{"formula": "tetragonal PtNi8", "sg": "I4/mmm, no. 139", "xc": "LDA", "total magnetic moment per atom [μB/atom]": 0.59}
{"formula": "cubic Te", "sg": "Pm-3m, no. 221", "xc": "PBEsol", "V/N [Å^3/atom]": 31.3, "experiment": "Te (P3121): volume = 34.00 Å³/atom (diffraction)"}
{"formula": "Hf3S5Te", "sg": "P3m1", "xc": "HSEsol", "calculated band gap [eV]": 0.00}
{"formula": "orthorhombic Mn2Mo2Cr3Ru", "sg": "Pmmm, no. 47", "xc": "MACE-MPA-0 (machine-learned potential)", "V/N [Å^3/atom]": 13.5}
{"formula": "Pd3Cu3Au2", "sg": "Cmmm", "case": "+2% biaxial strain in the (001) plane", "xc": "HSE06", "density of electronic states g(E) within roughly 0.2 eV on either side of the Fermi level [states/eV per atom]": 0.234}
{"formula": "monoclinic FeCoNi2B4", "sg": "Pm, no. 6", "case": "+3% uniaxial strain along [100], other dimensions held", "xc": "LDA", "density of electronic states g(E) within roughly 0.2 eV on either side of the Fermi level [states/eV per atom]": 0.470}
{"formula": "TiMo2Al2", "sg": "P4/mbm", "xc": "MS-B86bl", "V/N [Å^3/atom]": 15.6}
{"formula": "monoclinic Sr2CoAl2O6", "sg": "C2/m, no. 12", "xc": "PBEsol", "enthalpy of formation [eV per atom]": -2.29}